Mn7SiO12 (space group #142) | rVV10 | lattice constant a: 9.541 Å | c-axis length: 18.787 Å; vs experimental value: a = 9.426, c = 18.696 Å (diffraction)
LiInS2 (space group #33) | PBE | lattice constant a: 6.989 Å | b-axis lattice constant: 8.149 Å; vs experimental value: a = 6.887, b = 8.05, c = 6.474 Å (diffraction, on the paper's own axes)
K2Mo2O7 (space group #2) | r²SCAN+rVV10 | lattice constant a: 6.908 Å | b-axis lattice constant: 7.180 Å | c-axis length: 7.478 Å | unit cell angle ∠(b, c): 82.66 degrees | lattice angle β: 67.59 degrees | unit cell angle ∠(a, b): 85.27 degrees
PbO (space group #129) | HSE06+D3 | lattice constant a: 3.951 Å | c-axis length: 4.899 Å; vs experimental value: a = 3.973, c = 5.019 Å (litharge (tetragonal, B10))
LaVO4 (space group P21/c) | rev-vdW-DF2 | lattice constant a: 6.720 Å | b-axis lattice constant: 7.287 Å | c-axis length: 8.390 Å | lattice angle β: 125.78 degrees; vs experimental value: b = 7.283 Å (powder XRD at ambient pressure, on the paper's own axes)
KCu4AsS4 (space group P21) | SCAN | lattice constant a: 6.461 Å | b-axis lattice constant: 6.362 Å | c-axis length: 9.562 Å | lattice angle β: 102.89 degrees
Zn3As2 (space group #137) | PBEsol | lattice constant a: 8.280 Å | c-axis length: 11.634 Å; vs experimental value: a = 8.316, c = 11.76 Å (Zn3P2 type)
Pr3Ga3Ge2O10S3 (space group P-62c) | PBE | lattice constant a: 10.216 Å | c-axis length: 7.466 Å